Calculated properties

| Crystal | Space group | System | lab value | Functional | Result |
|---|---|---|---|---|---|
| HfSiTe | P4/nmm | - | volume = 21.84 Å³/atom (diffraction) | optB86b-vdW | volume per atom 22 Å³ per atom |
| Cu2ZnSiSe2S2 | Pc | - | - | r2SCAN | ρ_calc 4.71 g cm⁻³; signed distance to the hull of all other phases (positive above) -1 meV per atom; crystal binding energy relative to isolated atoms 3.70 eV per atom |
| In8As7P | F-43m | - | - | r2SCAN | r2SCAN electronic dielectric constant 12.81 |
| monoclinic HfMo2O8 | C2/c | temperature: 300, mass of: Hf, mass: 45.0 | - | Boltzmann equation in r2SCAN, with Hf's mass set to 45 | off-diagonal share of the phonon thermal conductivity at 300 K from r2SCAN Boltzmann transport with one atomic species assigned a different mass 19.61 %; r2SCAN BTE 4ph share of heat-carrying phonon scattering at T = 300 K with mass substitution on one element 19.2 %; phonon mean free path at 50% cumulative lattice thermal conductivity at 300 K (BTE, r2SCAN, one element's mass changed) 9.5 nm; a-axis lattice thermal conductivity κ_lat at 300 K with mass substitution on one element (r2SCAN, phonon BTE) 2.70 W/mK; κ_l,b (300 K, BTE, r2SCAN, mass substitution on one element) 2.04 W/mK; κ_ph ∥ c (300 K, phonon BTE, DFT-r2SCAN, modified mass for one element) 2.75 W/mK |
| In4SnTe7 | Pmn21 | - | - | G0W0@r2SCAN, with spin-orbit coupling where it matters, at 300 K | G0W0 electron density-of-states effective mass 0.56 m_0 |
| TaBSe | R-3m | - | - | optB86b-vdW | magnetic moment per atom 0.0 μB per atom |
| TmCu2Ge2 | I4/mmm | - | - | r2SCAN, for the best-conducting or the mean polarisation | interband onset energy (interband ε₂ = 1, best-conducting or average polarisation) 0.37 eV |
| Gd3ScO6 | Cmc2_1 | - | - | HSE06 | phonon mean free path at which the normalized cumulative κ_L reaches 0.5 (BTE with HSE06, T = 300 K) 44.0 nm; fractional four-phonon scattering rate Γ_4/Γ_tot of heat-carrying phonons at 300 K from the HSE06 Boltzmann transport equation (BTE) 9.0 % |